## ordered Cs<sub>0.2</sub>Rb<sub>0.8</sub>Br [Immm, orthorhombic]
r2SCAN results
lattice constant a: 4.943 Å
unit cell dimension b: 7.022 Å
c: 24.80 Å

## Pt<sub>3</sub>Fe [P6<sub>3</sub>/mmc, hexagonal]
PBEsol results
near-Fermi-level density of states (DOS, window half-width ≈ 0.4 eV): 1.026 states/eV per atom
maximum local spin moment: 3.193 μ_B
experiment: Pt3Fe (Cu3Au type, Pm-3m): ordered moment = 3.3 μB (for Fe, 0 K, saturation moment)

## GaAl<sub>5</sub>AgSr [P4mm, tetragonal]
HSE06 results
calculated band gap E<sub>g</sub>: 0.00 eV

## CrGa2AlO6 [R3]
r2SCAN results
maximum local spin moment: 2.564 μ_B

## Sn<sub>2</sub>Pd<sub>4</sub>Ca<sub>3</sub> (010) surface [C2/m, monoclinic], 6.8 Å slab
r2SCAN+SOC results
remark: doubtful: it includes the strain energy of another functional's geometry
E<sub>surf</sub>: 1.04 J m⁻²

## LaHBr2 [P63/mmc], sheet, 2 layers
LDA results
E<sub>vac</sub> − E<sub>CBM</sub>: 3.52 eV

## ordered Hf<sub>0.5</sub>Ti<sub>1.5</sub>AlC [P3m1, trigonal], neutral C<sub>i</sub> center, 32-site supercell, all Δμ = 0 relative to the elemental phases
PBEsol results
defect formation energy: 0.95 eV

## Pt<sub>3</sub>NbCa<sub>2</sub>Ge<sub>4</sub> [P-4m2, tetragonal], neutral Va<sub>Ge</sub> center (site 1 of 3), simulation box of 30 atoms
r2SCAN results
near-Fermi-level density of states (DOS, window half-width ≈ 0.4 eV): 0.447 states/eV per atom

## WRuB4 [P-6m2], (11-20) surface, 4.4 Å film
PBEsol+DMFT results
long-time d-shell moment in the paramagnet (maximum over sites): 0.108 μ_B
maximum instantaneous local moment of a d shell: 1.525 μ_B
quasiparticle mass enhancement: 1.047

## Na<sub>2</sub>CsAs [Pmmn, orthorhombic], neutral Va<sub>Cs</sub> center, 32-site supercell, all Δμ = 0 relative to the elemental phases
r2SCAN results
defect formation energy: 1.72 eV

## Hg<sub>3</sub>S<sub>2</sub>Se (010) surface [Cc, monoclinic], 19.0 Å slab
HISS results
calculated band gap E<sub>g</sub>: 1.10 eV

## HfZrAs2S2 [C2], Ge substituting for As, 1 in 10
HSE06 results
ΔE<sub>sub</sub>: 1.16 eV

## Al<sub>2</sub>Ga<sub>8</sub>Zn [P4/mmm, tetragonal], neutral Va<sub>Ga</sub> center (site 2 of 3), 33-site supercell, all Δμ = 0 relative to the elemental phases
LDA results
remark: doubtful: it includes the strain energy of another functional's geometry
defect formation energy: 0.33 eV

## SrRhNiSb2 [P4/nmm]
MACE-MPA-0 (machine-learned potential) results
Hill-averaged shear modulus G<sub>H</sub>: 30.78 GPa
VRH Young's modulus: 81.40 GPa
elastic constant C<sub>11</sub>: 118.1 GPa
elastic constant C<sub>12</sub>: 45.62 GPa
elastic constant C<sub>13</sub>: 60.72 GPa
elastic constant C<sub>33</sub>: 118.5 GPa

## IrFe<sub>4</sub> [I4/m, tetragonal]
PET-OMat-S (machine-learned potential) results
lowest zone-center optical phonon frequency (negative if imaginary): 147.8 1/cm

## Bi<sub>2</sub>AuK<sub>5</sub> [R-3m, rhombohedral], Cs<sub>K</sub> center (next to 6 Bi and 8 K), 1 out of 20
SG4 results
ΔE<sub>sub</sub>: -0.03 eV

## U<sub>3</sub>LaAs<sub>4</sub> [Pm-3m, cubic]
PBEsol results
near-Fermi-level density of states (DOS, window half-width ≈ 0.4 eV): 2.435 states/eV per atom
spin polarization P close to the Fermi level: 75.45 %
Hill-averaged shear modulus G<sub>H</sub>: 38.26 GPa
VRH Young's modulus: 100.7 GPa
ω<sub>max</sub>(Γ) of the simulation cell: 231.3 1/cm
maximum local spin moment: 2.037 μ_B

## Ni<sub>3</sub>CoFe (11-20) surface [R3m, rhombohedral], 6.1 Å slab
PBEsol results
magnetic moment: 1.31 Bohr magnetons per atom

## Ni<sub>2</sub>CoV<sub>2</sub>Si<sub>4</sub> [I4mm, tetragonal]
MACE-MPA-0 (machine-learned potential) results
lowest zone-center optical phonon frequency (negative if imaginary): 78.83 1/cm

## tungstyl chloride (WO<sub>2</sub>Cl<sub>2</sub>), free-standing 2D crystal
TASK results
ionisation energy: 8.65 eV

## UO3 [P212121], (100) surface, 5.2 Å film
HISS results
calculated minimum direct energy gap: 5.057 eV
experiment: bulk UO3 (P21): band gap = 2.17 eV (experimental value quoted from Idriss)

## Ti2VGe6 [C222]
PET-OMat-S (machine-learned potential) results
ΔE<sub>f</sub>: -0.33 eV atom⁻¹

## CaSrSb (100) surface [I4/mmm, tetragonal], 7.2 Å slab
r2SCAN results
E<sub>surf</sub>: 0.73 J m⁻²

## Cr3Si-type PtTi<sub>3</sub>
TASK results
near-Fermi-level density of states (DOS, window half-width ≈ 0.4 eV): 1.073 states/eV per atom

## Al<sub>3</sub>AgNiPt [P3m1, trigonal], neutral Va<sub>Pt</sub> center, simulation box of 24 atoms
PBEsol results
near-Fermi-level density of states (DOS, window half-width ≈ 0.4 eV): 0.370 states/eV per atom

## cinnabar-type mercury monoxide, Ir<sub>Hg</sub> center, 1 out of 12
LDA results
remark: doubtful: it includes the strain energy of another functional's geometry
ΔE<sub>sub</sub>: 1.91 eV

## B20 AlPt, Ta<sub>Pt</sub> center, 1 out of 32
r2SCAN results
ΔE<sub>sub</sub>: 3.45 eV

## Fe<sub>2</sub>La<sub>2</sub>P<sub>2</sub>N (110) surface [C2/m, monoclinic], 10.4 Å slab
PBEsol results
near-Fermi-level density of states (DOS, window half-width ≈ 0.2 eV): 0.701 states/eV per atom

## 1T-niobium(IV) selenide, Sb<sub>Nb</sub> center, 1 out of 9
rVV10 results
near-Fermi-level density of states (DOS, window half-width ≈ 0.4 eV): 0.530 states/eV per atom

## BiScS<sub>3</sub> (100) surface [P2<sub>1</sub>/m, monoclinic], 6.1 Å slab
optB86b-vdW results
E<sub>vac</sub> − E<sub>CBM</sub>: 4.49 eV

## CdMg<sub>2</sub>Te<sub>3</sub> (010) surface [Cc, monoclinic], 6.8 Å slab
r2SCAN results
E<sub>vac</sub> − E<sub>CBM</sub>: 3.35 eV

## Co<sub>5</sub>Ti<sub>3</sub>B<sub>2</sub> [P4/mbm, tetragonal], neutral Va<sub>B</sub> center, 40-site supercell, all Δμ = 0 relative to the elemental phases
PBEsol results
remark: doubtful
defect formation energy: 1.79 eV